## Ag3TaBr2Cl6 [C2/m]
r²SCAN+rVV10 results
mean Bader charge (Ag): 0.58 e
mean Bader charge (Ta): 2.56 e
mean Bader charge (Br): -0.45 e
mean Bader charge (Cl): -0.57 e

## Ti3RhPd2 [Pmmm]
r2SCAN results
shear modulus: 58.0 GPa
Young's modulus: 157 GPa
Poisson ratio: 0.35
density: 8.36 g/cm³
hydrostatic bulk modulus: 174 GPa
universal anisotropy index: 0.88

## monoclinic Li2Pb3HfS6 [C2/m, no. 12]
HSE06 results
calculated band gap: 1.90 eV

## rhombohedral Sn2SeCl2 [R-3m, no. 166]
HSE06 results
calculated band gap: 1.48 eV

## tetragonal TiNi2Ru [P4/mmm, no. 123]
r2SCAN results
permittivity at 633 nm (ε1): 4.7
permittivity at 633 nm (ε2): 47

## cubic BiCuF6 [Fm-3m, no. 225]
r2SCAN results
energy above hull: 44 meV/atom
cohesive energy: 3.52 eV/atom
density: 4.63 g/cm³
formation energy with spin-orbit coupling: -2.017 eV/atom

## orthorhombic Sc5Re8Si12 [Amm2, no. 38]
r2SCAN results
electrons per atom (filled shells, Sc 3d): 2.0
band centre from the Fermi level (filled shells, Sc 3d): -2.68 eV
electrons per atom (filled shells, Re 5d): 6.3
band centre from the Fermi level (filled shells, Re 5d): -3.06 eV
electrons per atom (filled shells, Si 3p): 2.8
band centre from the Fermi level (filled shells, Si 3p): -4.40 eV

## monoclinic Sc3Mg2Ga4 [C2/m, no. 12]
r2SCAN results
colour CIELAB (L*): 76
colour CIELAB (a*): 2
colour CIELAB (b*): 3
colour CIELAB (C*): 4

## orthorhombic Tl3PbBr5 (trithallium lead pentabromide) [P212121, no. 19]
r²SCAN+rVV10 shifted to the HSE06 gap results
refractive index at 589 nm (along a): 2.43
refractive index at 589 nm (along b): 2.45
refractive index at 589 nm (along c): 2.46

## ScCrPd4Ga2 [P4/mmm]
r2SCAN results
log moment slope with log volume: 0.49
hydrostatic bulk modulus: 147 GPa

## tetragonal CaAu2InAl [P4/nmm, no. 129]
r2SCAN results
remark: metallic, and in good metals electrons carry most of the heat
bulk over shear modulus: 4.06
longitudinal sound speed: 3.49 km/s
transverse sound speed: 1.50 km/s
mean sound speed: 1.70 km/s
Debye temperature: 181 K
minimum lattice thermal conductivity: 0.46 W/(m K)

## monoclinic Ca2Os2O7 [C2, no. 5]
r2SCAN results
volume: 12.3 Å³/atom
measured: Ca2Os2O7 (Imma): volume = 12.22 Å³/atom (diffraction)

## orthorhombic Y6Zn5Ge [Cmmm, no. 65]
r2SCAN results
interband ε2 (0.5 eV): 33
interband ε2 (0.75 eV): 13
interband ε2 (1 eV): 14
interband ε2 (1.25 eV): 23
interband ε2 (1.5 eV): 27
interband ε2 (2 eV): 22

## Mg4PdIn3 [P4/mmm]
r2SCAN results
states at the Fermi level: 0.36 per eV per atom

## rhombohedral Ba2Mg6AgAl [R-3m, no. 166]
r2SCAN results
quadrupole coupling size (Al): 0.894 MHz
highest NQR line (Al): 0.268 MHz

## Ba4Sr3 [P6/mmm]
r2SCAN results
net moment: 0.12 μB/atom

## orthorhombic LaCu7Zn5 [Imm2, no. 44]
r2SCAN results
mean Bader basin volume (La): 20.9 Å³
mean Bader basin volume (Cu): 13.9 Å³
mean Bader basin volume (Zn): 13.6 Å³

## tetragonal Sc3ZnIn2 [P4/mmm, no. 123]
r2SCAN results
volume: 21.0 Å³/atom

## rhombohedral FrTcF6 [R-3m, no. 166]
r2SCAN results
energy above hull: 0.0 meV/atom
density: 4.62 g/cm³
formation energy with spin-orbit coupling: -2.599 eV/atom

## Y3ZnAl3Sn2 [P-62m]
r2SCAN results
calculated band gap: 0.00 eV

## monoclinic Ti2Ni9Ir [C2/m, no. 12]
r2SCAN results
nearest neighbours (Ni–Ni): 2.46 Å
nearest neighbours (Ti–Ni): 2.50 Å
nearest neighbours (Ni–Ir): 2.53 Å

## tetragonal TbRh2Ge2 [I4/mmm, no. 139]
r2SCAN results
interband ε2 (3 eV): 9.8
interband ε2 (5 eV): 8.6

## orthorhombic FeAl3 (iron trialuminide) [Cmcm, no. 63]
r2SCAN results
field gradient Vzz (Fe): -3.94 ×10²¹ V/m²
field gradient's asymmetry (Fe): 0.05

## monoclinic Mg8Pd2Zn [C2/m, no. 12]
r2SCAN results
wavelength (dip in reflectance): 740 nm
reflectance (dip in reflectance): 76 %

## hexagonal CaPdSn [P-62m, no. 189]
r2SCAN results
bulk modulus: 75 GPa

## tetragonal Y3InO [I4/mmm, no. 139]
r2SCAN results
net moment: 0.14 μB/atom

## orthorhombic VFeCoRu [Pmmm, no. 47]
r2SCAN results
volume: 12.6 Å³/atom

## monoclinic Zr8Sn2Sb [C2/m, no. 12]
r2SCAN results
resistivity times mean free path along worst axis: 28.8 ×10⁻¹⁶ Ω m²

## tetragonal La2IrCu3Sn4 [P-4m2, no. 115]
r2SCAN results
permittivity at 633 nm (ε1): -3.7
permittivity at 633 nm (ε2): 17

## tetragonal YPdZnSi2 [I-4m2, no. 119]
r2SCAN results
bulk modulus: 123 GPa

## Mg2Ag2Sn [P4/mbm]
r2SCAN results
reflectance (450 nm): 79 %
reflectance (550 nm): 81 %
reflectance (633 nm): 84 %
reflectance (650 nm): 84 %

## trigonal SrMoF6 [P312, no. 149]
r²SCAN+U results
electron mass (along c): 4.8 m_e